{"formula": "YMO", "sg": "P6₃cm, no. 185", "case": "r2SCAN+U relaxed structure", "xc": "PBEsol with its own U and V", "m_spin(Mn) [μ_B]": 3.33, "expt.": "ordered moment 2.9 μB (hexagonal, for Mn, 30 K, neutron powder diffraction)"}
{"formula": "B20 iron monosilicide", "xc": "r2SCAN0", "remark": "without LO-TO splitting", "ω_max(Γ) [cm⁻¹]": 437, "expt.": "highest zone-centre phonon 454 cm⁻¹ (cubic B20, single crystal, 4 K, far-infrared reflectivity)"}
{"formula": "monoclinic WO2", "sg": "P21/c", "xc": "vdW-DF-cx", "net magnetization [Bohr magnetons per atom]": 0.00}
{"formula": "eulytine (bismuth orthosilicate)", "xc": "r2SCAN+rVV10", "formation energy from the elements [eV per atom]": -2.23}
{"formula": "Ru₂CeSi₂", "sg": "I4/mmm, no. 139", "xc": "revPBE", "formation energy from the elements [eV per atom]": -0.86}
{"formula": "forsterite (Mg2SiO4)", "sg": "Pnma", "case": "on the r2SCAN structure", "xc": "G0W0@r2SCAN", "calculated VBM–CBM gap [eV]": 8.39, "expt.": "band gap 8.7 eV (forsterite, 300 K, normal-incidence specular reflectance)"}
{"formula": "Cd₃Cs₂Te₄", "sg": "Ibam, no. 72", "xc": "r2SCAN0", "calculated VBM–CBM gap [eV]": 3.42, "expt.": "band gap 2.45 eV (single crystal, direct, undoped)"}
{"formula": "manganese phosphorus triselenide", "sg": "R3̄, no. 148", "xc": "B3LYP", "remark": "it relaxed far from the starting structure", "calculated VBM–CBM gap [eV]": 2.97, "expt.": "band gap 2.27 eV (rhombohedral van der Waals layered, optical absorption)"}
{"formula": "MnCuO₂", "sg": "C2/m, no. 12", "xc": "BEEF-vdW", "elastic stiffness c33 [GPa]": 311, "elastic stiffness c44 [GPa]": 28.9, "elastic stiffness c66 [GPa]": 36.4}
{"formula": "NaCl-type sodium iodide", "xc": "revPBE", "formation energy from the elements [eV per atom]": -1.27, "expt.": "formation enthalpy -287.8 kJ/mol (298 K)"}
{"formula": "cesium antimony bromide", "sg": "P3̄m1, no. 164", "xc": "rev-vdW-DF2", "calculated smallest direct band-gap energy Eg,dir [eV]": 1.80, "expt.": "optical gap 2.3 eV (powder)"}
{"formula": "bismuth copper oxyselenide", "sg": "P4/nmm, no. 129", "xc": "RPBE", "calculated smallest direct band-gap energy Eg,dir [eV]": 0.26}
{"formula": "FeLa₄Sb₂Se₁₀", "sg": "Pbcm, no. 57", "xc": "revPBE", "unit-cell parameter a [angstrom]": 15.898, "cell length b [angstrom]": 8.069, "unit-cell parameter c [angstrom]": 13.954, "expt.": "a = 15.596, b = 7.869, c = 13.96 Å (293 K, diffraction, on the paper's own axes)"}
{"formula": "NiBa₃Sb₂O₉", "sg": "P6₃mc, no. 186", "xc": "DFT (PBE)", "m_spin(Ni) [μ_B]": 1.47}
{"formula": "sillenite bismuth silicon oxide", "case": "using the r²SCAN-relaxed structure", "xc": "QSGW", "calculated smallest direct band-gap energy Eg,dir [eV]": 5.10}
{"formula": "rutile-type ruthenium(IV) oxide", "xc": "DFT (r2SCAN)", "remark": "without LO-TO splitting", "ω_max(Γ) [cm⁻¹]": 709, "expt.": "highest zone-centre phonon 715 cm⁻¹ (rutile, B2g, highest of Raman-active modes only, Raman scattering)"}
{"formula": "aluminum tribromide", "sg": "P2₁/c, no. 14", "xc": "revPBE", "remark": "it relaxed far from the starting structure", "calculated smallest direct band-gap energy Eg,dir [eV]": 4.50}
{"formula": "Bi₄Pb₇Se₁₃", "sg": "C2/m, no. 12", "xc": "PBE+D3", "calculated smallest direct band-gap energy Eg,dir [eV]": 0.49, "expt.": "band gap 0.29 eV (monoclinic)"}
{"formula": "SmScO3", "sg": "Pnma", "xc": "B3LYP", "remark": "4f levels left out", "calculated VBM–CBM gap [eV]": 6.45, "expt.": "SmScO3 (Pnma): optical gap 5.55 eV (from extrapolating the direct absorption edge, at an unstated temperature, by spectroscopic ellipsometry, on a film)"}
{"formula": "kagome Sn₂Fe₃", "xc": "rVV10", "net magnetization [Bohr magnetons per atom]": 1.22, "expt.": "net moment 1.26 μB/atom (roughly, at 5 K, by magnetometry, on a single crystal)"}
{"formula": "tetragonal tungsten disilicide", "xc": "r2SCAN+D4", "bulk modulus B0 [GPa]": 240, "expt.": "bulk modulus 222 GPa"}
{"formula": "tetragonal BiOI", "sg": "P4/nmm", "case": "on the r2SCAN+rVV10 structure", "xc": "mTASK", "calculated smallest direct band-gap energy Eg,dir [eV]": 3.04, "expt.": "smallest direct gap 1.94 eV (298 K, optical absorption)"}
{"formula": "orthorhombic IrV", "xc": "DFT (r2SCAN)", "V/N [A^3/atom]": 13.7, "expt.": "volume 13.67 Å³/atom (diffraction)"}
{"formula": "DyCuGe", "sg": "P63mc", "xc": "DFT (r2SCAN)", "unit-cell parameter a [angstrom]": 4.212, "unit-cell parameter c [angstrom]": 7.305, "expt.": "a = 4.231, c = 7.179 Å (polycrystal, 300 K, powder XRD)"}
{"formula": "rock-salt NaF", "sg": "Fm-3m", "xc": "vdW-DF3-opt2", "TO phonon frequency at Γ [cm⁻¹]": 252, "expt.": "zone-centre TO phonon 244 cm⁻¹ (cubic)"}
{"formula": "chalcopyrite zinc tin arsenide", "xc": "BEEF-vdW", "longitudinal elastic wave velocity [km s⁻¹]": 4.15, "transverse sound velocity [km s⁻¹]": 2.39, "characteristic Debye temperature Θ [K]": 262, "expt.": "transverse speed of sound 2.49 km/s, Debye temperature 271 K (chalcopyrite, calorimetric, 0 K value, low-temperature specific heat)"}
{"formula": "chromium metal", "sg": "Im3̄m, no. 229", "xc": "r2SCAN+rVV10", "remark": "in its own antiferromagnetic order", "net magnetization [Bohr magnetons per atom]": 0.00}
{"formula": "praseodymium scandate", "sg": "Pnma, no. 62", "xc": "r2SCAN+D3", "remark": "of the electrons alone, at long wavelengths", "index of refraction": 2.14, "birefringence": 0.0531, "expt.": "PrScO3 (Pnma): refractive index 2.2 (film, ellipsometry at 400 nm)"}
{"formula": "rock-salt CaTe", "sg": "Fm-3m", "case": "on the r2SCAN+rVV10 structure", "xc": "HISS", "calculated VBM–CBM gap [eV]": 2.63, "expt.": "optical gap 4.1 eV"}
{"formula": "LuNi2B2C", "sg": "I4/mmm", "xc": "optB86b-vdW", "longitudinal elastic wave velocity [km s⁻¹]": 5.88, "transverse sound velocity [km s⁻¹]": 2.96, "characteristic Debye temperature Θ [K]": 446, "expt.": "Debye temperature 360 K (calorimetric, specific heat)"}
{"formula": "iron trigallide", "sg": "P4₂/mnm, no. 136", "xc": "DFT (LDA)", "unit-cell parameter a [angstrom]": 6.110, "unit-cell parameter c [angstrom]": 6.395, "expt.": "a = 6.266, c = 6.559 Å (Guinier X-ray powder diffraction)"}
{"formula": "terbium tetraboride", "sg": "P4/mbm, no. 127", "xc": "RPBE", "shear modulus of a randomly oriented polycrystal [GPa]": 138, "polycrystalline Young's modulus E [GPa]": 327, "polycrystalline Poisson's ratio ν": 0.183, "elastic stiffness c11 [GPa]": 428, "elastic stiffness c12 [GPa]": 74.4, "elastic stiffness c13 [GPa]": 32.3}